Simulation summary

Within rigid-ion Morse (force field), CaO₆SnSrZr (space group P4/mmm) (remark: without LO-TO splitting) is found to have a top optical phonon of 953 cm⁻¹. ordered In₀.₇₅Ga₀.₂₅S (space group P3m1) was studied in PET-OMAD-S+D3(BJ) (machine-learned potential) (remark: without LO-TO splitting), where its top optical phonon equals 321 cm⁻¹. Within PBE+SOC, indium suboxide (space group Pn-3m) (remark: without LO-TO splitting) is found to have a top optical phonon of 264 cm⁻¹. AlGaIn₂O₆ (space group Cm) was studied in PBEsol (remark: without LO-TO splitting), where its top optical phonon equals 755 cm⁻¹. Within LDA, In2TeSe (space group R3m) (remark: without LO-TO splitting) is found to have a top optical phonon of 214 cm⁻¹. gallium antimonide was studied in PBEsol (remark: without LO-TO splitting), where its top optical phonon equals 223 cm⁻¹. As measured, it has a highest zone-centre phonon of 226 cm⁻¹ (by Raman scattering, on a bulk sample). HfSiGe2 (space group P-4m2) was studied in PBE (remark: without LO-TO splitting), where its top optical phonon equals 318 cm⁻¹. GeNb₃Pt₃Si₂Sn (space group Pm) was studied in PET-OMat-S (machine-learned potential) (remark: doubtful: it relaxed to a cell whose proportions differ from the given one's by over 8%; without LO-TO splitting), where its top optical phonon equals 410 cm⁻¹. HfSiC2 (space group P63mc) was studied in PBEsol (remark: without LO-TO splitting), where its top optical phonon equals 815 cm⁻¹. Within r²SCAN, aluminum antimonide (remark: without LO-TO splitting) is found to have a top optical phonon of 315 cm⁻¹. In the lab, AlSb (F-43m) shows a highest zone-centre phonon of 319 cm⁻¹ (infrared reststrahlen reflectivity). A two-dimensional (2D) nanosheet of molybdenum diselenide was studied in PBE (remark: without LO-TO splitting), where its top optical phonon equals 283 cm⁻¹. AsGa₃In₄N₆ (space group R3m) was studied in PET-OMat-S (machine-learned potential) (remark: without LO-TO splitting), where its top optical phonon equals 649 cm⁻¹.